First-principles data

We ran PET-OMAD-S (machine-learned potential) on NbAg₃Se₃Te (space group R3m, No. 160) and found that its B_0 is 25 GPa.
We ran DFT (r2SCAN) on Mg4IrCu (space group I422) (at 5 GPa) (remark: without LO-TO splitting) and found that its highest phonon wavenumber at q = 0 (without LO–TO splitting) is 329 cm-1.
When Ag₄LiF₅ (space group I4/m, No. 87) is calculated with DFT (r2SCAN) (remark: without LO-TO splitting), the highest phonon wavenumber at q = 0 (without LO–TO splitting) is 374 cm-1.
When Ca2CuS3 (space group Immm) is calculated with DFT (r2SCAN) (remark: without LO-TO splitting), the highest phonon wavenumber at q = 0 (without LO–TO splitting) is 377 cm-1.
We ran DFT (r2SCAN) on anti-ThCr2Si2-type BiGd₂O₂ (under uniaxial strain of +1% in the [001] direction, other dimensions fixed) and found that its magnetization M is 2.80 μB per atom.
We ran DFT (LDA) on Ba2GaNbO6 (space group Fm-3m) (remark: doubtful) and found that its directionally averaged hole effective mass (harmonic mean) is 1.266 m_e.
We ran hybrid DFT (HSE06) on KLa2NbO6 (space group C2/m) (+2% biaxial strain in the (001) plane) and found that its calculated band-gap energy is 5.29 eV.
When K2Li2SeTe (space group P4mm) (-2.4% uniaxial strain along [110]) is calculated with DFT (LDA) (remark: without LO-TO splitting), the highest phonon wavenumber at q = 0 (without LO–TO splitting) is 368 cm-1.
When RhIr₅Si₄ (space group C2/m, No. 12) (biaxially strained by +3.6% in the (001) plane) is calculated with DFT (r2SCAN) (remark: without LO-TO splitting), the highest phonon wavenumber at q = 0 (without LO–TO splitting) is 442 cm-1.
We ran vdW-DF2 on B19 WIr (space group Pmma) and found that its cell volume per atom is 16.3 A^3/atom. When it is measured, the volume is 14.78 Å³/atom (diffraction).
When Ga₄AsBi₃ (space group I4̄2m, No. 121) is calculated with vdW-DF3-opt2, the cell volume per atom is 29.9 A^3/atom.
When RePtMo2S8 (space group P-6m2) is calculated with r2SCAN+D3(BJ), the magnetization M is 0.05 μB per atom.
When LaCu2InO4 (space group P-3m1) is calculated with DFT (r2SCAN) (remark: without LO-TO splitting), the highest phonon wavenumber at q = 0 (without LO–TO splitting) is 709 cm-1.
We ran LDA+SOC on ScLiSTe (space group P3m1, No. 156) (remark: without LO-TO splitting) and found that its highest phonon wavenumber at q = 0 (without LO–TO splitting) is 416 cm-1.
When CrPbInF₆ (space group P3, No. 143) is calculated with DFT (LDA), the cell volume per atom is 13.7 A^3/atom.
We ran r2SCAN+rVV10 on Al₃PtNb₂ (space group Cmmm, No. 65) (biaxially strained by +2% in the (001) plane, cell otherwise fixed) and found that its density of states N(E) averaged over approximately E_F ± 0.2 eV is 0.379 states/eV per atom.
We ran DFT (PBEsol) on VFe (space group Pm3̄m, No. 221) (biaxially strained by -2% in the (001) plane) and found that its density of states N(E) averaged over approximately E_F ± 0.2 eV is 1.348 states/eV per atom, its mean Fermi velocity ⟨v_F⟩ is 2.744 10⁵ m/s, its near-E_F spin polarization is 58.94 %, its largest local spin magnetic moment μ_spin is 0.840 μB and its mean in-plane normal stress in the tension-positive convention is -4.012 GPa. Experimentally, unstrained VFe (Pm-3m) has an ordered moment of 0.9 μB (for Fe, ordered alloy, sublattice average, slight atomic disorder, neutron diffraction).
When SnK₂BrI₃ (space group Immm, No. 71) is calculated with DFT (r2SCAN) (remark: without LO-TO splitting), the highest phonon wavenumber at q = 0 (without LO–TO splitting) is 106 cm-1.
We ran PET-OMat-S (machine-learned potential) on Mg₃CaP₂N₆ (space group P1, No. 1) and found that its G_H is 78.75 GPa, its modulus of elasticity (Hill average) is 198.8 GPa, its Poisson's ratio (Hill) is 0.262, its longitudinal wave speed c_L in a polycrystal is 8.953 km/s, its polycrystalline shear wave velocity is 5.084 km/s and its elastic Debye temperature θ_D is 740.0 K.
When VZrSb (space group I4/mmm, No. 139) is calculated with hybrid DFT (HSE06), the ΔH_f is -0.62 eV atom⁻¹.
We ran rev-vdW-DF2 on InBr2I (space group C2/m) and found that its ΔH_f is -0.64 eV atom⁻¹.
When GaZnHfMg (space group Pmmm, No. 47) is calculated with hybrid DFT (HSE06), the lowest optical-branch frequency at the BZ center (negative for an imaginary mode) is 121.0 cm-1.
We ran PET-OMat-S+D3(BJ) (machine-learned potential) on InGa4PAs4 (space group R3m) (at 2 GPa) and found that its cell volume per atom is 22.8 A^3/atom.
We ran MACE-MPA-0 (machine-learned potential) on Ga₂CuPd₃ (space group P4/mmm, No. 123) and found that its lowest optical-branch frequency at the BZ center (negative for an imaginary mode) is 59.36 cm-1.
When Y2Zr2PbSb (space group Imma) is calculated with DFT (PBEsol) (remark: doubtful), the mixing energy relative to YZrPb and YZrSb in the P4/nmm structure is -1.007 meV per atom.
We ran DFT (PBEsol) on CaY2SnN (space group P4/mmm) and found that its resistivity ρ at 300 K is 34.6 micro-ohm cm.
When Zn₇HgS₆Te₂ (space group P3m1, No. 156) (biaxially strained by +1% in the (0001) plane) is calculated with EV93, the calculated direct band gap is 0.636 eV.
We ran DFT (PBEsol) on CuZr₃Mg₂ (space group P4/mmm, No. 123) (remark: without LO-TO splitting) and found that its highest phonon wavenumber at q = 0 (without LO–TO splitting) is 250 cm-1.
We ran DFT (r2SCAN) on K2LiScI2Br4 (space group I4/m) and found that its ε_∞ (isotropic average) is 3.467, its orientationally averaged refractive index in the long-wavelength limit is 1.862 and its optical birefringence (extraordinary minus ordinary) is 0.049.
When TiTaN (space group P3̄m1, No. 164) is calculated with PET-MAD-S 1.6 (machine-learned potential), the G_H is 103.8 GPa, the modulus of elasticity (Hill average) is 264.6 GPa, the elastic stiffness c11 is 349.4 GPa, the elastic stiffness c12 is 100.4 GPa, the elastic stiffness c13 is 124.4 GPa and the elastic stiffness c33 is 361.9 GPa.
We ran DFT (r2SCAN) on ScSeF (space group P4/nmm) (remark: without LO-TO splitting) and found that its highest phonon wavenumber at q = 0 (without LO–TO splitting) is 350 cm-1.
When Nb₄CN₃ (space group P3̄m1, No. 164) is calculated with hybrid DFT (HSE06) (remark: doubtful: it includes the strain energy of another functional's geometry), the ΔH_f is -1.11 eV atom⁻¹.